Calculated properties

With DFT-LDA, we obtain for C27H22N2O in P-1 (external pressure of 3 GPa) a hole effective mass (harmonic mean over directions) of 1.984 m_0. With r2SCAN+D3(BJ), we obtain for Sr2CaI6 in C2/m a hole effective mass (harmonic mean over directions) of 0.800 m_0. With SCAN+rVV10, we obtain for CaSnCl6 in R-3 a theoretical band gap of 3.34 eV. With hybrid DFT (HSE06), we obtain for silver aluminium sulfide in Amm2 (cell parameters taken from AgAlSe2) (remark: doubtful: a control may not isolate what it is meant to, or may not be quite as described) a theoretical band gap of 1.51 eV. In the lab, unstrained AgAlS2 (I-42d) shows a band gap of 3.13 eV (single crystal, room-temperature gap). Calculations on LaPd4Al2 in I4/mmm with DFT (PBEsol) yield a heat of formation of -0.84 eV per atom. With DFT (PBEsol), we obtain for Ti3Ru2In3 in P-62m a heat of formation of -0.34 eV per atom. With OFR2, we obtain for LaAu5 in F-43m a density of states N(E) averaged over approximately E_F ± 0.2 eV of 0.519 states/eV per atom. Calculations on Fe5Ni6Sn in C2/m with DFT (r2SCAN) yield a theoretical density of 8.736 g/cc, a nearest-neighbor distance averaged over all atoms of 2.468 Å, a length of lattice vector a of 12.51 Å, a b lattice parameter of 5.208 Å, a unit cell dimension c of 4.377 Å and a lattice parameter β (conventional cell) of 91.11 deg. With rev-vdW-DF2, we obtain for NbCrSe5 in P2_1/m a net magnetization of 0.38 Bohr magnetons per atom. Calculations on Ni2Pd4Ge3 in Amm2 (-1% biaxial strain parallel to (001)) with DFT (r2SCAN) yield a maximum first-shell bond length around nickel of 3.139 Å. Calculations on Sr4MgS5 in I4/mmm with DFT (PBEsol) yield a V/N of 25.1 A^3/atom. With WC, we obtain for CsGaCl3 in Pm-3m (relaxed from Pm-3m) a density of states N(E) averaged over approximately E_F ± 0.2 eV of 0.178 states/eV per atom. With LC-ωPBE, we obtain for Li2HgSnS2Te2 in C2 (applied [010]–[001] shear of +5.4%) a theoretical min. direct gap of 6.329 eV. Calculations on Mn5B2 in C2/c with HSE12s yield a density of states N(E) averaged over approximately E_F ± 0.4 eV of 0.337 states/eV per atom, a spin polarisation near the Fermi level of -34.60 % and a largest single-site spin moment (m_max) of 4.109 Bohr magnetons. Calculations on HfNi2Si2 in I4/mmm with vdW-DF2 yield a theoretical band gap of 0.00 eV. With hybrid DFT (HSE06), we obtain for Cu3AgGa2Al2Te8 in C2 (-0.8% biaxial strain parallel to (001)) a V/N of 28.3 A^3/atom.